Computed values

Experimentally, unstrained AlN (adamantine, P63mc) has a band gap of 6.2 eV (300 K). We ran GW (G0W0 from PBE) on wurtzite aluminum nitride in P6₃mc, No. 186 (at the lattice parameters of GaN) and found that its theoretical minimum vertical band gap is 5.061 eV.
We ran GW (G0W0 from PBE) on ZrHf₃O₈ in P-4m2, No. 115 and found that its theoretical minimum vertical band gap is 6.098 eV.
Experiment gives BN (hexagonal layered, P63/mmc) a smallest direct gap of 6.36 eV (film, 300 K, photocurrent excitation spectroscopy). When zinc-blende boron nitride is calculated with WC, the theoretical minimum vertical band gap is 8.829 eV.
We ran PBE0@PBE on ZnWO₄ (zinc tungstate) in P2/c, No. 13 (+2% uniaxial deformation along [010]) and found that its theoretical minimum vertical band gap is 5.319 eV.
When Al3P2As in P3m1 (on the lattice of Ga3P2As) is calculated with GW (G0W0 from LDA), the theoretical minimum vertical band gap is 2.932 eV.
We ran HSEsol on SnTiPb₂O₆ in Pmm2, No. 25 and found that its theoretical minimum vertical band gap is 3.020 eV.
When Sr₄As₂O in I4/mmm, No. 139 is calculated with HSE06@PBE, the theoretical minimum vertical band gap is 1.995 eV.
As measured, unstrained TiO2 (anatase, I41/amd) has a smallest direct gap of 3.5 eV. When TiO2-II in Pbcn (+1% uniaxial strain along [010]) is calculated with vdW-DF-cx, the theoretical minimum vertical band gap is 2.686 eV.
In experiments on unstrained SrTiO3 (cubic perovskite, Pm-3m), the smallest direct gap is 3.77 eV (single crystal, 300 K, spectroscopic ellipsometry). We ran HSEsol on SrTiO3 in Amm2 (-2% biaxial strain in the (010) plane) and found that its theoretical minimum vertical band gap is 3.905 eV.
We ran GFN1-xTB (tight binding) on an isolated sheet of MoSe₂ (molybdenum diselenide) (+1% equibiaxial in-plane strain) and found that its theoretical minimum vertical band gap is 1.198 eV.
When NaLiTaNbO6 in C2 (-1% uniaxial strain along [001]) is calculated with HSE06@PBE, the theoretical minimum vertical band gap is 5.934 eV.
When Ge₅Si in Imm2, No. 44 (-3% uniaxial deformation along [100]) is calculated with GGA-PBE (remark: doubtful: the gap is so narrow that the bands may be crossed or inverted), the theoretical minimum vertical band gap is 0.338 eV.
We ran B3PW91 on fluorite-type barium chloride (+0.5% uniaxial deformation along [001]) and found that its theoretical minimum vertical band gap is 7.454 eV.
We ran HSE06 hybrid DFT on TiSiO₄ (titanium orthosilicate) in F-43m, No. 216 (at the lattice parameters of ZrSiO₄) and found that its theoretical minimum vertical band gap is 5.227 eV.
When Zr₂LaNaO₆ in Pmma, No. 51 is calculated with r2SCAN meta-GGA, the theoretical minimum vertical band gap is 4.197 eV.
We ran DFT-LDA on a sheet of HfSnS4 (+4.5% uniaxial strain along a shortest lattice vector, other dimensions held) and found that its theoretical minimum vertical band gap is 0.648 eV.